Simulation summary

## AlIn3N3Sb [#25]
PET-OMAD-S (machine-learned potential) results
shear modulus (Hill average): 37.43 GPa
Young's modulus (Hill average): 99.73 GPa

## AlGa2InSb4 [#160]
PET-MAD-S 1.6 (machine-learned potential) results
shear modulus (Hill average): 25.21 GPa
Young's modulus (Hill average): 64.08 GPa
elastic constant C11: 84.32 GPa
elastic constant C12: 29.22 GPa
elastic constant C13: 24.55 GPa
elastic constant C33: 94.20 GPa

## PtK2C2 [#164], +4.5% (11-20) biaxial strain, out-of-plane dimension fixed
PET-OMat-S (machine-learned potential) results
remark: without LO-TO splitting
highest zone-center phonon: 1690 cm⁻¹
experiment: unstrained PtK2C2 (P-3m1): highest zone-centre phonon 1840 cm⁻¹ (powder, Raman)

## Al8MoTi3 [#44]
r2SCAN results
volume: 15 Å³ per atom

## ordered Mg0.5Zn0.5Te [#156]
PBEsol results
volume: 30 Å³ per atom

## L12 FePd3
WC results
magnetic moment: 1.1 μB per atom
experiment: saturation moment per atom 1.09 μB (Cu3Au type, 0 K, ordered state)

## MoSiC2 [#156]
PW91 results
volume: 12 Å³ per atom

## TiVSi2 [#11]
MACE-MPA-0 (machine-learned potential) results
bulk modulus: 149 GPa